| Compound | Symmetry | experimental value | Method | Remark | Net moment [μB per atom] |
|---|---|---|---|---|---|
| FeO | Fm-3m | - | vdW-DF3-opt2 | in its own antiferromagnetic order | 0.00 |
| L12 TmPt3 | - | - | r2SCAN+D4 | 4f moments left out | 0.00 |
| Mn1 P1 Se3 | R-3, No. 148 | - | r2SCAN+D3 | D3 may have made this false; in its own antiferromagnetic order | 0.00 |
| Fe5 O12 Y3 | Ia-3d, No. 230 | saturation moment per atom 0.251 μB (garnet, 0 K) | LAK | - | 0.25 |
| AlB2-type CrB2 | - | - | rev-vdW-DF2 | in its own antiferromagnetic order | 0.00 |
| Ni2ZrAl | Fm-3m | - | HSE06+D3 | - | 0.22 |
| fluorite-type LaH2 | Fm-3m, No. 225 | - | AM05 | - | 0.00 |
| Ba4 O10 Ru3 | Cmce, No. 64 | - | rVV10 | in its own antiferromagnetic order | 0.00 |
| C40 NbSi2 | P6222, No. 180 | - | DFT (PBEsol) | - | 0.00 |
| B2 RuGa | - | - | LAK | - | 0.14 |
| Mn3 Sn1 | P63/mmc, No. 194 | - | HSE06+D3 | D3 may have made this false; in its own antiferromagnetic order | 0.00 |
| Heusler Rh2MnSn | Fm-3m, No. 225 | saturation moment per atom 0.775 μB (Heusler, 5 K) | BLYP | in its own antiferromagnetic order | 0.00 |
| Na1 S2 Yb1 | R-3m, No. 166 | saturation moment per atom 0.4 μB (in a saturating field, in the basal plane, high-field magnetization) | vdW-DF2 | - | 0.19 |
| CdCl2-type FeCl2 | - | saturation moment per atom 1.467 μB (single crystal, in a saturating field, 4.2 K, saturation magnetisation above the metamagnetic transition) | vdW-DF2 | in its own antiferromagnetic order | 0.00 |
| tetragonal Mn2Sb | P4/nmm | saturation moment per atom 0.633 μB | revPBE+D3 | - | 0.44 |
| triclinic CuWO4 | P-1, No. 2 | - | MS2 | in its own antiferromagnetic order | 0.00 |
| Ba3 Gd2 P4 S16 | Pbcn, No. 60 | - | r2SCAN+D3 | in its own antiferromagnetic order | 0.00 |
| cattierite (CoS2) | - | saturation moment per atom 0.31 μB | r2SCAN+rVV10 | - | 0.33 |
| Cr1 S1 | C2/c, No. 15 | - | B3LYP | in its own antiferromagnetic order | 0.00 |
| NaCl-type GdN | - | saturation moment per atom 3.3 μB (0 K) | AM05 | - | 3.50 |
| B6 Gd1 | Pm-3m, No. 221 | - | revPBE | in its own antiferromagnetic order | 0.00 |
| Sr3Cr2O8 | R-3m | Sr3Cr2O8 (monoclinic, orbitally ordered, C2/c): saturation moment per atom 0.1515 μB (single crystal, in a saturating field, 1.5 K, pulsed high-field magnetisation) | DFT (PBE) | - | 0.15 |
| tetragonal Nb5Ge3 | - | - | B3LYP | - | 0.00 |
| Eu2 O6 S1 | C2/c, No. 15 | - | HSE06 hybrid DFT | - | 1.33 |
| YBCO (Ba2YCu3O7) | - | - | B3LYP | - | 0.00 |
| C15 Laves phase CeIr2 | - | - | HSE06+D3 | - | 0.00 |
| schafarzikite (FeSb2O4) | - | - | DFT-LDA | - | 0.09 |
| B20 MnSi | P213, No. 198 | saturation moment per atom 0.2 μB (magnetization measurement) | BLYP | - | 0.49 |
| monoclinic CuF2 | P21/c | - | HSE06 hybrid DFT | in its own antiferromagnetic order | 0.00 |
| antiperovskite Fe4N | - | saturation moment per atom 1.78 μB (cubic, low temperature) | DFT (PBE) | - | 1.99 |
| B2 HoRh | - | - | DFT-LDA | 4f moments left out | 0.00 |
| C15 NbCr2 | Fd-3m | - | DFT-LDA | - | 0.00 |